Computed values

PBE+D3 gives AlB3N4 (C2/m) (at 4 GPa) a theoretical band gap of 1.89 eV.
GFN1-xTB (tight binding) predicts that Si2CGe (P3m1) (at 8 GPa) (remark: doubtful: it relaxed to a cell whose proportions differ from the given one's by over 8%) has a theoretical band gap of 0.00 eV.
PBE0 predicts that Mo3WSe8 (Pmm2) (+1.5% biaxial strain in the (010) plane, other dimensions held) has a theoretical band gap of 1.92 eV.
PBE predicts that SnInAg6 (P4/mmm) has a lattice constant a of 4.287 Å, a lattice constant c of 8.347 Å, a density of 9.533 g/cm³ and a mean distance to the nearest neighbour of 2.987 Å.
LDA gives CoMoSi4 (Cmme) (remark: doubtful: it includes the strain energy of another functional's geometry) a formation energy of -0.32 eV per atom.
PBE gives Fe20Nb3B6 (Fm-3m) a largest spin moment on one atom of 1.990 μB.
PBEsol gives SbSc3O6 (R3) a theoretical band gap of 2.59 eV.
SevenNet-l3i5 (machine-learned potential) gives AlTlSSe (R3m) a bulk modulus of 46 GPa.
LDA predicts that vacancy-ordered double perovskite cesium hexaiodozirconate (+0.8% biaxial strain in the (001) plane) has a volume of 40.2 Å³ per atom.
GFN1-xTB (tight binding) gives AlGa3O6 (R3) a volume of 10.3 Å³ per atom.
LDA predicts that TiNb2HfO8 (Cmm2) has a net magnetic moment of 0.00 μB per atom.
PBE gives Zr5Hf2N7 (R-3m) (-2.25% biaxial strain in the (0001) plane) a theoretical band gap of 0.00 eV.
r²SCAN+D3(BJ) gives Cs2AuInBr6 (Fm-3m) (on the lattice of Cs2AgInBr6) a theoretical band gap of 0.00 eV.
PBE predicts that AlSbO4 (I-4) (at 1.5 GPa) has a volume of 18.3 Å³ per atom.
When unstrained AlTa3C2 (P63/mmc) is measured, the volume is 13.32 Å³/atom (293 K, diffraction). PET-OMAD-S (machine-learned potential) gives AlTa3C2 (P6_3/mmc) (+1% biaxial strain in the (0001) plane) a volume of 13.2 Å³ per atom.
PBEsol gives HfZrO4 (hafnium zirconate) (Pc) (-2% biaxial strain in the (100) plane) a mean electron effective mass of 1.74 electron masses.
r2SCAN predicts that PbNi4V4Si3 (P-43m) (remark: doubtful: it includes the strain energy of another functional's geometry) has a formation energy of -0.21 eV per atom.
MACE-MPA-0 (machine-learned potential) predicts that Ni3PdFe2Mn2 (Pmmm) (+1.5% uniaxial strain along [010]) has an energy relative to the unstrained cell of 0.966 meV/atom and a uniaxial stress, positive in tension of 1.687 GPa.
rev-vdW-DF2 predicts that Ge2BiGaTe5 (P3m1) (P3m1 order with 10% unlike pairs) has a density of states within about 0.4 eV of the Fermi level of 0.346 states/eV per atom and an energy relative to the P3m1 order with 20% unlike pairs of 7.732 meV/atom.
PBE gives Ti2NbHf3C6 (C2/m) a shortest distance from Ti to its first shell of neighbours of 2.205 Å and a longest distance from Ti to its first shell of neighbours of 2.241 Å.
PBE+D3 gives Al2In3As2Sb3 (R3m) a volume of 30.8 Å³ per atom.
rev-vdW-DF2 gives Mo3TaSeTe7 (P3m1) a volume of 25.0 Å³ per atom.
Experimentally, unstrained PbTiO3 (P4mm) has a density of 7.78 g/cm³ (ceramic). Experimentally, unstrained PbTiO3 (tetragonal perovskite, P4mm) has a = 3.9 Å (ceramic, 300 K, powder XRD). PBE gives tetragonal lead(II) titanate (-0.75% uniaxial strain along [110]) a lattice constant a of 3.822 Å, a lattice constant c of 4.803 Å, a density of 7.172 g/cm³, a mean distance to the nearest neighbour of 1.989 Å, a shortest distance from O to its first shell of neighbours of 1.744 Å and a longest distance from O to its first shell of neighbours of 1.985 Å.
r2SCAN predicts that W2SSe3 (P3m1) (remark: doubtful: it includes the strain energy of another functional's geometry) has a formation energy of -0.68 eV per atom.
In experiments on TaC (Fm-3m), the shear modulus is 220 GPa (B1, 300 K), the Young's modulus is 560 GPa, the C11 is 550 GPa (B1, single crystal, neutron data) and the C12 is 150 GPa (B1, single crystal, neutron data). MS2 predicts that rock-salt TaC (Fm-3m) has a density of states within about 0.2 eV of the Fermi level of 0.303 states/eV per atom, a mean Fermi velocity of 10.01 10⁵ m/s, a shear modulus (Hill average) of 231.4 GPa, a Young's modulus (Hill average) of 568.4 GPa, an elastic constant C11 of 785.8 GPa and an elastic constant C12 of 129.9 GPa.
When unstrained AgCrO2 (R-3m) is measured, the band gap is 1.68 eV. PBEsol gives AgCrO2 (C2/m) (on the lattice of NaCrO2) a theoretical band gap of 0.41 eV.
PBE predicts that WTiO5 (Amm2) (+2.4% biaxial strain in the (001) plane) (remark: doubtful) has a density of states within about 0.2 eV of the Fermi level of 0.082 states/eV per atom.
PBE predicts that YSc2InN4 (I-4m2) (+1% biaxial strain in the (001) plane) has an energy relative to the unstrained cell of 2.418 meV/atom and a mean in-plane stress, positive in tension of 3.121 GPa.
LDA predicts that SnBr2 (tin dibromide) (P-3m1) has an elastic constant C33 of 25.14 GPa, an elastic constant C44 of 10.00 GPa and a Poisson's ratio (Hill average) of 0.303.
LDA gives Bi2ZnTe4 (R-3m) a volume of 30.1 Å³ per atom.
PET-OMat-S (machine-learned potential) predicts that Al2BiLaO6 (R3) has a lowest optical phonon at the zone centre (negative if imaginary) of 90.47 cm⁻¹.
PBEsol gives a free-standing 2D crystal of TiHf2Se3Te3 (+1.5% biaxial strain in its plane) (remark: doubtful) a density of states within about 0.2 eV of the Fermi level of 0.234 states/eV per atom.